DFT results

Ba$_{12}$HgPt$_{5}$O$_{18}$ (P$\bar{1}$) by HSE06 -> net moment 0.00 μB per atom
YGaF6 (R-3) by r²SCAN -> bulk modulus 12 GPa
MgHfPt$_{2}$Sb$_{2}$ (P$\bar{4}$m2) by r2SCAN+rVV10 -> volume 21.0 Å³ per atom
Zr$_{6}$AgAu$_{2}$ (Fmmm) by PBEsol -> shear modulus 43 GPa, Young's modulus 117 GPa
LiMgFeCr2NbO8 (C2/m) by r²SCAN -> energy of formation -2.44 eV per atom
CrFe$_{2}$Pt$_{4}$ (P4/mmm) by r²SCAN -> energy of formation -0.36 eV per atom
LiAuGa$_{2}$O$_{4}$ (P$\bar{3}$m1), substitutional Zn on the Ga site by a hydrogen-like model (on r2SCAN's band mass) (remark: a hydrogen-like estimate) -> dopant acceptor level above the valence-band top 0.03 eV, defect's deepest level, from the nearer band edge 0.03 eV
Sr$_{3}$SnO (P6$_{3}$/mmc) by r2SCAN+rVV10 -> density 4.79 g/cm³, energy above competing phases 35 meV/atom, cohesive energy 4.12 eV/atom [experimental value: Sr3SnO (perovskite type, Pm-3m): density 4.78 g/cm³]
CaYZn$_{4}$ (Imm2) by r²SCAN -> volume 20.1 Å³ per atom
double perovskite Ba$_{2}$MgMoO$_{6}$ by HSE06 -> theoretical band gap 3.46 eV [experimental value: band gap 2.7 eV (powder, diffuse reflectance)]
CeMgZr$_{3}$N$_{6}$ (Cmc2$_{1}$), pair: Mg Zr by a learned potential -> cost of the cheapest exchange of two atoms by a learned potential, in cells that it relaxed and DFT didn't 0.13 eV, height of the lowest other order in the smallest cells, or in any if it lies clearly below the crystal, by a learned potential, in cells that it relaxed and DFT didn't 7 meV per atom
Tl$_{3}$VO$_{4}$ (Imm2), (1 0 1) face by r²SCAN -> surface energy 0.30 J/m²
LaPd$_{3}$Al$_{2}$ (P6/mmm), neutral vacancy on the Pd sublattice by r2SCAN with the RPA's correction -> energy of a vacancy of Pd with the RPA's correction 2.33 eV
KNbO2 (P63/mmc), (0001) surface by r²SCAN -> ionization potential 2.69 eV
KTh$_{2}$Te$_{2}$Se (P$\bar{3}$m1) by PBEsol -> net moment 0.00 μB per atom
Na$_{15}$SrO(CN$_{2}$)$_{7}$(OH) (Cm) by r2SCAN+rVV10 -> energy of formation -0.76 eV per atom
Mg2Al2GeTe3 (P21), carriers: holes by HSE06 with spin-orbit coupling where it matters, at 300 K -> density-of-states mass of the holes in HSE06 1.39 mₑ
Sc$_{4}$Sn$_{3}$O$_{12}$ (P$\bar{1}$), carriers: electrons by HSE06 with spin-orbit coupling where it matters, at 300 K -> density-of-states mass of the electrons in HSE06 0.49 mₑ
BiSbO$_{3}$ (Pna2$_{1}$) by r²SCAN -> density 7.09 g/cm³, energy above competing phases 16 meV/atom, cohesive energy 4.03 eV/atom
Y2O2(O2) (C2/m) by r2SCAN+rVV10 -> theoretical band gap 4.27 eV
IrAg12Au7Zn8 (R3m) by r²SCAN -> energy of formation -0.03 eV per atom
HfTi2N3 (I4/mmm) by r²SCAN -> shear modulus 182 GPa, Young's modulus 447 GPa
NbO(PO$_{4}$) (P4/n) by r²SCAN -> theoretical least direct gap 4.03 eV
Sr$_{10}$Ce$_{2}$Cu$_{3}$O$_{6}$N$_{6}$ (C2/m) by r²SCAN -> volume 17.3 Å³ per atom
inverse perovskite LiBaF$_{3}$ by r²SCAN -> net moment 0.00 μB per atom
Ag3InF6 (P21/c) by a fit to the RPA's screening (on r2SCAN's bands) -> inverse range of the screening 1.41 Å⁻¹
Co$_{2}$NbGe (Fm$\bar{3}$m) by r²SCAN -> energy of formation -0.20 eV per atom
SrRh$_{2}$O$_{4}$ (Pnma) by r²SCAN -> shear modulus 87 GPa, Young's modulus 227 GPa
La3Ru (Pnma), (001) surface by r²SCAN -> work function 2.98 eV
LaFeSi$_{2}$ (Cmcm) by r²SCAN -> density 5.60 g/cm³, energy above competing phases 3 meV/atom, cohesive energy 5.06 eV/atom, states at Fermi level 0.39 per eV per atom
NiPt$_{6}$Al (P4/mmm), (1 1 3) face by r²SCAN -> work function 5.30 eV
RaSc$_{2}$O$_{4}$ (P2$_{1}$) by derived from HSE06, and from the study of self-trapping (r2SCAN, with the carrier's self-interaction removed), with any spin-orbit correction -> theoretical band gap, with any spin-orbit shift, less the depth of the self-trapped hole's level 3.28 eV